DFT results

| Crystal | Space group | Case | expt. | Functional | Remark | Result |
|---|---|---|---|---|---|---|
| InAlO3(11-20) surface | R3m | d_slab = 9.7 Å | - | r²SCAN | - | ionization potential 5.89 eV |
| GeSi2C2Sn | P3m1 | neutral vacancy on the germanium sublattice, 24-site supercell, all Δμ = 0 relative to the elemental phases | - | PW91 | doubtful: it includes the strain energy of another functional's geometry | formation energy 0.21 eV |
| PdNi2(10-10) surface | P-3m1 | d_slab = 4.6 Å | - | EAM (force field) | - | surface energy 1.75 J/m² |
| AlPb(100) surface | C2/m | d_slab = 10.6 Å | - | BLYP | doubtful: it includes the strain energy of another functional's geometry | surface energy 0.10 J/m² |
| Au4BrCl3 | Imm2 | - | - | PBE+D3(BJ) | - | mean electronic relative permittivity 5.589; long-wavelength refractive index (mean over directions) 2.364 |
| GeSb2Te4 | R-3m | - | a = 4.25, c = 41 Å (trigonal) | GGA-PBEsol | - | lattice constant a 4.243 Å; lattice constant c 38.86 Å |
| rock-salt titanium nitride(001) surface | - | d_slab = 6.4 Å | - | GGA-PBE | - | surface energy 1.24 J/m² |
| BaSrHfTiO6 | Pmmm | - | - | GGA-PBEsol | - | hole mass (harmonic mean over directions) 1.182 m_e; shear modulus (Hill average) 108.3 GPa; Young's modulus (Hill average) 270.0 GPa; Poisson's ratio (Hill average) 0.246; longitudinal speed of sound in a polycrystal 6.818 km/s; transverse speed of sound in a polycrystal 3.957 km/s |
| Sn2CGe | R3m | (11-20) surface, 3.9 Å film | - | GGA-PBEsol | - | ionization potential 4.60 eV |
| KSb(010) surface | P2_1/c | d_slab = 17.7 Å | - | GGA-PBE | - | surface energy 0.33 J/m² |
| ordered Sn0.5Ge0.5(10-10) surface | P6_3mc | 11.2 Å slab, dangling bonds saturated with H | - | DFT-LDA | - | electron affinity 4.18 eV |
| Ta3GeSi5(001) surface | C2 | d_slab = 19.9 Å | - | GGA-PBE | - | work function 4.27 eV |
| BiGaCS | R3m | freestanding sheet, 2L | - | HSE06@PBE | - | computed smallest direct gap 1.020 eV |
| MnNi2Ge2(001) surface | Cmcm | d_slab = 4.8 Å | - | GGA-PBE | doubtful | work function 4.69 eV |
| NaH2As3O9 | P-1 | neutral vacancy on the arsenic sublattice (site 1 of 3), supercell size: 30 atoms | - | HSE06@PBE | - | computed widest gap near the Fermi level 3.010 eV; computed gap between filled and empty levels 3.010 eV; net spin moment of the cell 3 μB; largest spin moment on one atom 0.613 μB |
| 2H-MoTe2 | P63/mmc | neutral Mo vacancy, under +1% of biaxial strain in the (0001) plane, 24-atom cell | - | AM05 | - | computed gap between filled and empty levels 0.000 eV |
| Zr2SnGeO8 | I-42m | - | - | GGA-PBE | doubtful: it includes the strain energy of another functional's geometry | formation energy -2.46 eV per atom |
| Ni2Cu5 | C2/m | - | - | GGA-PBE | - | computed band gap 0.00 eV |
| NbWSe3Te | P3m1 | indium on the niobium site, on 1 of 4 sublattice sites | - | PBE+D3(BJ) | - | lattice constant a 3.356 Å; lattice constant c 13.41 Å; mean distance from the doped site to its 6 nearest neighbours 2.908 Å; change in volume per atom 1.058 % |
| InGaAl2O6 | R3 | neutral gallium on the aluminum site (site 2 of 2), 40-site supercell, all Δμ = 0 relative to the elemental phases | - | MACE-MPA-0 (machine-learned potential) | - | formation energy 2.84 eV |
| CaAg | Cmcm | - | volume 27.05 Å³/atom (diffraction) | PET-MAD-S 1.6 (machine-learned potential) | - | volume 26.8 Å³ per atom |
| MoSeTe | P-3m1 | sheet, 2 layers | - | DFT-LDA | - | hole mass (harmonic mean over directions) 0.731 m_e |
| Ga2PSb | Pmn21 | (100) surface, 8.3 Å film | - | HSE03 | - | ionization potential 5.39 eV |
| ZrNi | - | film with its surfaces parallel to the (010) planes, roughly 15 Å in thickness, outermost Zr sites occupied by Hf | - | GGA-PBEsol | - | mean distance to the nearest neighbour 2.604 Å; height between the outermost atoms 12.37 Å; distance from a replaced site to the nearest atom of the rest of the film 2.613 Å |